Simulation summary

PBEsol run on LaCrH6 (R-3m) (remark: not the ground state) finished: elastic Debye temperature θ_D = 453.9 K
LDA run on rhombohedral GaAl3P3As (R3m), fixed GaAl3P3Sb cell finished: elastic Debye temperature θ_D = 464.5 K
PBEsol run on WRh2Al (P4/mmm) finished: elastic Debye temperature θ_D = 471.1 K
HISS run on tetragonal K5AgO2Po (P4/mmm) finished: elastic Debye temperature θ_D = 191.9 K
PBEsol run on orthorhombic NbPtGe (Pnma) finished: elastic Debye temperature θ_D = 303.3 K
r²SCAN run on orthorhombic Ta2CuCo3Ni2 (Cmmm) finished: elastic Debye temperature θ_D = 447.5 K
PBEsol run on monoclinic Sr2Cu2Cr2TeS5 (Pm), fixed Ba2Cu2Cr2TeS5 cell finished: elastic Debye temperature θ_D = 285.1 K
PBEsol run on ZrSi2 (Cmcm) finished: elastic Debye temperature θ_D = 588.6 K [measured: Debye temperature = 678 K]
PBEsol+D3 run on tetragonal MgCdSi2As4 (I-4) finished: elastic Debye temperature θ_D = 301.7 K
WC run on orthorhombic GeN (Pnnm) finished: elastic Debye temperature θ_D = 434.6 K
r²SCAN run on rhombohedral Mg3WO6 (R3) finished: elastic Debye temperature θ_D = 600.0 K
PBEsol run on Ba4Sn2SO7 (C2/m) finished: elastic Debye temperature θ_D = 319.8 K
PBEsol run on orthorhombic Cs2AuBi (Cmcm) finished: elastic Debye temperature θ_D = 78.33 K
r²SCAN run on CSi7 (P-4m2) finished: elastic Debye temperature θ_D = 711.5 K
LDA run on cubic TiSe2 (Pa-3) finished: elastic Debye temperature θ_D = 302.4 K [measured: TiSe2 (hexagonal layered, charge density wave state, P-3m1): Debye temperature = 209 K (ceramic, calorimetric, low-temperature heat capacity fit)]
r²SCAN run on orthorhombic Al2TiN3 (Cmmm) finished: elastic Debye temperature θ_D = 1091 K
PBEsol run on trigonal Pb3STe2 (P-3m1) finished: elastic Debye temperature θ_D = 195.4 K
PBEsol run on orthorhombic SrAuIn (Pnma) finished: elastic Debye temperature θ_D = 176.3 K
PET-OMat-S (machine-learned potential) run on hexagonal ZnNi5 (P-62m) finished: elastic Debye temperature θ_D = 418.7 K
PBEsol run on LiLa2TaO6 (P21/c) finished: elastic Debye temperature θ_D = 390.3 K
MACE-MPA-0 (machine-learned potential) run on orthorhombic Ga3BP4 (Amm2) finished: elastic Debye temperature θ_D = 420.1 K
r²SCAN run on ZrIr2Pd (P4/mmm) finished: elastic Debye temperature θ_D = 391.1 K
BEEF-vdW run on rhombohedral KRhS2 (R3m) finished: elastic Debye temperature θ_D = 340.5 K
HSE06 run on alpha-PbO2-type SiO2 finished: elastic Debye temperature θ_D = 1236 K [measured: SiO2 (α, P3121): Debye temperature = 572 K (calorimetric, from low-temperature specific heat)]